Calculated properties

NbNiAs2 [Pnma] by DFT-r2SCAN → cell volume per atom 15.4 Å^3/atom; vs experiment: volume = 15.42 Å³/atom (diffraction)
tetragonal CsAuBr3 perovskite [I4/mmm] by r2SCAN+rVV10 → cell volume per atom 33.2 Å^3/atom
SrMoO4 [P21/c] by DFT-r2SCAN → cell volume per atom 15.6 Å^3/atom; vs experiment: SrMoO4 (I41/a): volume = 14.59 Å³/atom (diffraction)
BaS2O7 [P-1] by DFT-r2SCAN → cell volume per atom 19.0 Å^3/atom
MgAlCrS4 [Imma] by DFT-r2SCAN → cell volume per atom 18.8 Å^3/atom
FeSbO2 [R-3m] by r2SCAN+U → cell volume per atom 13.8 Å^3/atom
GaAlSbAs [R3m] by r2SCAN+rVV10 → cell volume per atom 25.8 Å^3/atom
Zn2SnSiN4 [I-4] by DFT-r2SCAN → cell volume per atom 11.8 Å^3/atom
Zn2GeSiN4 [P21] by DFT-r2SCAN → cell volume per atom 10.8 Å^3/atom
alpha-HIO3 by r2SCAN+rVV10 → cell volume per atom 11.9 Å^3/atom; vs experiment: volume = 12.29 Å³/atom (diffraction)
LiMo2O5(AsO4) [Pmmn] by DFT-r2SCAN → cell volume per atom 14.2 Å^3/atom; vs experiment: volume = 14.20 Å³/atom (298 K, diffraction)
Pd7Cu [Fm-3m] by DFT-r2SCAN → cell volume per atom 14.6 Å^3/atom
hexagonal LaBr3 by r2SCAN+rVV10 → cell volume per atom 31.0 Å^3/atom; vs experiment: volume = 30.98 Å³/atom (diffraction)
orthorhombic ZnAs by DFT-r2SCAN → cell volume per atom 19.4 Å^3/atom; vs experiment: volume = 19.46 Å³/atom (100 K, diffraction)
AlSiS [R-3m] by r2SCAN+rVV10 → cell volume per atom 21.4 Å^3/atom
Ca2Ag3TaO6 [C2/m] by DFT-r2SCAN → cell volume per atom 15.3 Å^3/atom
ScOF [P21/c] by DFT-r2SCAN → cell volume per atom 12.3 Å^3/atom; vs experiment: volume = 11.46 Å³/atom (diffraction)
Ga2Ti2O7 [P21/c] by DFT-r2SCAN → cell volume per atom 12.5 Å^3/atom
SrMgZnF6 [P-31c] by DFT-r2SCAN → cell volume per atom 13.9 Å^3/atom
Co(SO4)F [P-1] by r2SCAN+U → cell volume per atom 12.0 Å^3/atom
CaCO3 [P321] by DFT-r2SCAN → cell volume per atom 12.3 Å^3/atom; vs experiment: CaCO3 (R-3c): volume = 12.25 Å³/atom (diffraction)
Y2AlF9 [P-3m1] by DFT-r2SCAN → cell volume per atom 17.2 Å^3/atom
CsCl-type HfRu by DFT-r2SCAN → cell volume per atom 16.9 Å^3/atom; vs experiment: volume = 16.90 Å³/atom (diffraction)
Sr2ZnP2 [Cmc21] by r2SCAN+rVV10 → cell volume per atom 25.0 Å^3/atom